Relaxed structures from a DFT study of interstitial C in InP (F-43m)

They can include metastable forms, forms that only their symmetry keeps from distorting, and reference structures, such as a clean host or a free molecule. Many lattices were held, and may come from another functional.

A supercell with the defect (1 C, 32 In and 32 P atoms, charge +2), relaxed in r2SCAN:
65
Lattice="0 11.8937 0 -11.8937 0 0 0 0 11.8937" pbc="T T T"
In -3.022 3.022 0.021
In -11.882 5.926 0.02
In -5.955 5.955 0.014
In -5.926 11.881 0.02
In -8.857 8.857 0.063
In -0.247 0.247 0.294
P -10.363 1.524 1.526
P -4.459 1.489 1.493
P -7.428 4.459 1.491
P -1.489 4.459 1.493
P -10.413 7.428 1.491
P -4.459 7.428 1.491
P -7.428 10.413 1.491
P -1.523 10.363 1.526
In -2.995 0.01 2.999
In -5.942 2.976 2.977
In -0.01 2.995 2.999
In -2.976 5.942 2.977
In -8.905 5.955 2.964
In -11.881 8.899 2.994
In -5.955 8.905 2.964
In -8.899 11.881 2.994
P -10.402 4.48 4.438
P -10.409 10.409 4.449
P -4.48 10.402 4.438
P -7.425 1.488 4.46
P -1.487 1.487 4.465
P -4.46 4.46 4.459
P -7.428 7.428 4.46
P -1.488 7.426 4.461
In -5.919 0.009 5.924
In -8.897 3.021 5.897
In -2.978 2.978 5.941
In -5.942 5.942 5.943
In -0.009 5.919 5.924
In -8.924 8.924 5.903
In -3.021 8.897 5.897
In -11.887 11.888 5.918
P -10.412 1.535 7.384
P -4.454 1.487 7.432
P -7.426 4.459 7.43
P -1.487 4.454 7.432
P -10.362 7.393 7.396
P -4.459 7.426 7.43
P -7.393 10.363 7.395
P -1.535 10.412 7.384
In -8.625 0.248 8.67
In -0.248 8.625 8.671
In -11.887 3.001 8.925
In -5.92 2.994 8.91
In -8.899 5.925 8.932
In -2.995 5.92 8.91
In -5.925 8.899 8.932
In -3.001 11.887 8.925
P -11.074 11.075 9.738
P -1.534 1.535 10.401
P -10.409 4.47 10.404
P -4.481 4.481 10.41
P -7.428 7.428 10.4
P -1.524 7.394 10.45
P -4.47 10.409 10.404
P -7.394 1.524 10.45
C -10.156 10.156 10.657
In -8.924 3.017 11.889
In -3.016 8.924 11.889

A supercell with the defect (1 C, 108 In and 108 P atoms, charge +2), relaxed in r2SCAN:
217
Lattice="0 17.8406 0 -17.8406 0 0 0 0 17.8406" pbc="T T T"
In -5.966 0.011 0.013
In -8.914 2.978 0.006
In -3.033 3.033 0.025
In -11.889 5.956 0.006
In -5.961 5.961 0.009
In -0.01 5.966 0.013
In -14.858 8.91 0.009
In -8.921 8.921 0.005
In -2.978 8.914 0.006
In -17.821 11.854 0.017
In -11.875 11.875 0.013
In -5.956 11.889 0.006
In -8.91 14.858 0.009
In -11.854 17.821 0.017
In -14.776 14.776 0.092
In -0.263 0.263 0.308
P -16.311 1.529 1.535
P -10.4 1.49 1.493
P -4.466 1.487 1.494
P -13.374 4.464 1.493
P -7.434 4.462 1.492
P -1.487 4.466 1.494
P -16.353 7.435 1.493
P -10.404 7.435 1.491
P -4.463 7.434 1.492
P -13.378 10.403 1.49
P -7.435 10.404 1.491
P -1.49 10.4 1.493
P -16.36 13.36 1.507
P -10.403 13.377 1.49
P -4.464 13.374 1.493
P -1.529 16.311 1.535
P -13.36 16.36 1.507
P -7.435 16.353 1.493
In -8.916 0 2.983
In -3.015 0.006 3.019
In -11.888 2.974 2.98
In -5.954 2.981 2.985
In -0.006 3.015 3.019
In -8.92 5.949 2.979
In -14.861 5.956 2.978
In -2.981 5.954 2.985
In -11.888 8.919 2.98
In -5.949 8.92 2.979
In 0 8.916 2.983
In -14.855 11.875 2.993
In -8.919 11.888 2.98
In -2.974 11.888 2.98
In -17.821 14.851 3.013
In -11.875 14.855 2.993
In -5.956 14.861 2.978
In -14.851 17.821 3.013
P -13.374 1.49 4.467
P -7.434 1.488 4.465
P -1.488 1.488 4.464
P -16.342 4.479 4.478
P -10.406 4.462 4.461
P -4.462 4.462 4.463
P -13.376 7.435 4.463
P -7.433 7.433 4.463
P -1.488 7.434 4.465
P -16.355 10.403 4.465
P -10.405 10.405 4.463
P -4.462 10.406 4.461
P -13.378 13.377 4.464
P -7.435 13.376 4.463
P -1.49 13.374 4.467
P -4.479 16.342 4.478
P -16.353 16.353 4.479
P -10.403 16.355 4.465
In -8.919 2.979 5.948
In -11.888 5.949 5.948
In -14.862 8.921 5.947
In -8.918 8.918 5.949
In -2.979 8.919 5.948
In -11.888 11.888 5.949
In -5.949 11.888 5.948
In -8.921 14.862 5.947
In -11.885 0 5.951
In -5.955 0.005 5.957
In -0.005 0.005 5.957
In -14.861 2.978 5.954
In -2.98 2.98 5.951
In -5.949 5.949 5.95
In -0.005 5.955 5.957
In 0 11.885 5.951
In -14.858 14.858 5.957
In -2.978 14.861 5.954
P -16.354 1.491 7.432
P -10.403 1.488 7.433
P -4.461 1.49 7.434
P -13.375 4.462 7.434
P -7.433 4.461 7.434
P -1.49 4.461 7.434
P -16.352 7.438 7.429
P -10.405 7.433 7.434
P -4.461 7.433 7.434
P -13.376 10.404 7.432
P -7.433 10.405 7.434
P -1.488 10.403 7.433
P -16.353 13.374 7.432
P -10.404 13.376 7.432
P -4.463 13.375 7.434
P -13.374 16.353 7.432
P -7.438 16.352 7.429
P -1.491 16.354 7.432
In -14.854 0.011 8.901
In -8.91 0.005 8.912
In -2.976 0.003 8.912
In -11.883 2.981 8.913
In -5.948 2.978 8.919
In -0.003 2.976 8.912
In -8.917 5.949 8.918
In -2.978 5.948 8.919
In -14.858 5.961 8.906
In -11.888 8.92 8.918
In -5.949 8.917 8.918
In -0.005 8.91 8.912
In -14.861 11.889 8.911
In -8.92 11.888 8.918
In -2.981 11.883 8.913
In -11.889 14.861 8.911
In -5.961 14.858 8.906
In -0.01 14.854 8.901
P -13.373 1.487 10.401
P -7.433 1.49 10.406
P -1.489 1.489 10.406
P -16.365 4.484 10.383
P -10.404 4.462 10.405
P -4.46 4.46 10.407
P -13.375 7.434 10.405
P -7.433 7.433 10.406
P -1.49 7.433 10.406
P -16.342 10.389 10.389
P -10.406 10.406 10.406
P -4.462 10.404 10.405
P -13.374 13.374 10.403
P -7.434 13.375 10.405
P -1.487 13.373 10.401
P -10.389 16.342 10.389
P -16.354 16.354 10.375
P -4.484 16.365 10.383
In -14.842 3.033 11.834
In -3.033 14.842 11.834
In -14.874 14.874 11.841
In -17.832 17.832 11.848
In -11.848 0.006 11.853
In -5.956 0.003 11.891
In -8.917 2.98 11.887
In -2.977 2.977 11.89
In -5.948 5.948 11.889
In -11.883 5.954 11.887
In -0.003 5.956 11.891
In -14.861 8.914 11.889
In -8.919 8.919 11.888
In -2.98 8.917 11.887
In -0.006 11.848 11.853
In -11.888 11.888 11.893
In -5.954 11.883 11.887
In -8.914 14.861 11.889
P -16.362 1.539 13.328
P -16.311 13.333 13.338
P -13.333 16.311 13.338
P -1.539 16.362 13.328
P -10.403 1.488 13.379
P -4.461 1.489 13.378
P -13.373 4.466 13.38
P -7.433 4.461 13.377
P -1.489 4.461 13.378
P -16.354 7.436 13.376
P -10.403 7.434 13.379
P -4.461 7.433 13.377
P -13.374 10.4 13.377
P -7.434 10.403 13.379
P -1.488 10.403 13.379
P -10.4 13.374 13.377
P -4.466 13.373 13.38
P -7.436 16.354 13.376
In -14.56 0.263 14.604
In -0.263 14.56 14.604
In -8.91 0.005 14.862
In -17.832 3.019 14.876
In -11.848 3.015 14.861
In -5.956 2.976 14.864
In -14.854 5.966 14.857
In -8.91 5.955 14.862
In -2.976 5.956 14.864
In -11.885 8.916 14.867
In -5.955 8.91 14.862
In -0.005 8.91 14.862
In -3.015 11.848 14.861
In -14.851 11.854 14.887
In -8.916 11.885 14.867
In -11.854 14.851 14.887
In -5.966 14.854 14.857
In -3.019 17.832 14.876
P -16.995 16.995 15.713
P -1.539 1.539 16.346
P -4.484 4.484 16.342
P -13.36 13.36 16.348
P -13.333 1.529 16.397
P -7.436 1.491 16.354
P -16.354 4.492 16.354
P -10.389 4.479 16.366
P -13.374 7.435 16.355
P -7.438 7.438 16.356
P -1.491 7.436 16.354
P -16.353 10.388 16.355
P -10.403 10.403 16.353
P -4.479 10.389 16.366
P -1.529 13.333 16.397
P -7.435 13.374 16.355
P -10.388 16.353 16.355
P -4.492 16.354 16.354
C -16.077 16.077 16.631
In -14.874 3.026 17.834
In -3.026 14.874 17.834

A supercell with the defect (1 C, 32 In and 32 P atoms, charge +2), relaxed in HSE06 with r2SCAN's correction to the forces for the k-mesh:
65
Lattice="0 11.8446 0 -11.8446 0 0 0 0 11.8446" pbc="T T T"
In -8.886 2.999 0
In -3.005 3.004 0.023
In -11.831 5.895 0.026
In -5.932 5.93 0.016
In -3 8.884 0
In -5.897 11.829 0.026
In -8.83 8.828 0.055
In -0.248 0.246 0.312
P -10.316 1.518 1.527
P -4.436 1.483 1.491
P -7.396 4.441 1.486
P -1.481 4.438 1.491
P -10.368 7.4 1.483
P -4.439 7.397 1.486
P -1.516 10.318 1.527
P -7.399 10.37 1.483
In -2.983 0.008 2.995
In -5.917 2.963 2.968
In -0.01 2.981 2.995
In -8.87 5.93 2.954
In -2.965 5.915 2.968
In -11.831 8.857 2.988
In -5.932 8.868 2.954
In -8.859 11.829 2.988
P -7.391 1.483 4.446
P -4.438 4.44 4.444
P -10.355 4.461 4.423
P -7.396 7.397 4.442
P -1.481 7.393 4.446
P -10.362 10.363 4.434
P -4.459 10.357 4.423
P -1.476 1.478 4.453
In -5.891 0.008 5.903
In -8.862 3.004 5.88
In -2.964 2.962 5.921
In -5.917 5.915 5.92
In -0.01 5.889 5.903
In -8.886 8.884 5.885
In -3.005 8.861 5.88
In -11.834 11.833 5.901
P -10.362 1.521 7.362
P -4.429 1.478 7.406
P -7.391 4.438 7.401
P -1.476 4.431 7.406
P -10.316 7.356 7.366
P -4.436 7.393 7.401
P -7.354 10.318 7.366
P -1.519 10.364 7.362
In -8.573 0.246 8.637
In -0.248 8.571 8.637
In -11.834 2.983 8.896
In -5.891 2.981 8.876
In -8.859 5.895 8.899
In -2.983 5.889 8.876
In -5.897 8.857 8.899
In -2.984 11.833 8.896
P -11.043 11.044 9.684
P -7.354 1.518 10.41
P -1.519 1.521 10.364
P -10.362 4.449 10.365
P -4.459 4.461 10.371
P -7.399 7.4 10.358
P -1.516 7.356 10.41
P -4.448 10.363 10.365
C -10.128 10.128 10.6

A supercell with the defect (1 C, 32 In and 32 P atoms, charge +2), relaxed in PBEsol with r2SCAN's correction to the forces for the k-mesh:
65
Lattice="0 11.8636 0 -11.8636 0 0 0 0 11.8636" pbc="T T T"
In -8.9 3.008 0
In -3.008 3.006 0.023
In -11.848 5.902 0.037
In -5.954 5.952 0.018
In -3.01 8.898 0
In -5.904 11.846 0.037
In -0.205 0.203 0.303
P -10.32 1.519 1.534
P -4.437 1.483 1.499
P -7.405 4.448 1.491
P -1.481 4.439 1.499
P -10.377 7.432 1.466
P -4.446 7.407 1.491
P -1.517 10.322 1.534
P -7.43 10.379 1.466
In -8.882 5.952 2.946
In -5.954 8.88 2.946
In -2.977 0.005 3.002
In -5.924 2.965 2.976
In -0.007 2.975 3.002
In -2.967 5.922 2.976
In -11.848 8.861 2.995
In -8.863 11.846 2.995
P -10.368 4.473 4.425
P -10.378 10.38 4.438
P -4.471 10.37 4.425
P -7.397 1.483 4.459
P -1.473 1.475 4.469
P -4.443 4.445 4.453
P -7.405 7.407 4.45
P -1.481 7.399 4.459
In -5.898 0.005 5.922
In -8.877 3.006 5.891
In -2.967 2.965 5.933
In -5.924 5.922 5.932
In -0.007 5.896 5.922
In -8.9 8.898 5.89
In -3.008 8.875 5.891
In -11.848 11.846 5.921
P -10.367 1.511 7.387
P -4.427 1.475 7.422
P -7.397 4.439 7.415
P -1.473 4.429 7.422
P -10.32 7.364 7.379
P -4.437 7.399 7.415
P -7.362 10.322 7.379
P -1.509 10.369 7.387
In -8.597 0.203 8.695
In -0.205 8.595 8.695
In -11.848 2.977 8.915
In -5.898 2.975 8.893
In -8.863 5.902 8.915
In -2.977 5.896 8.893
In -5.904 8.861 8.915
In -2.979 11.846 8.915
P -11.149 11.151 9.61
P -7.362 1.519 10.439
P -1.509 1.511 10.392
P -10.378 4.46 10.381
P -4.471 4.473 10.391
P -7.43 7.432 10.383
P -1.517 7.364 10.439
P -4.458 10.38 10.381
C -10.218 10.218 10.543
In -8.914 8.912 11.85
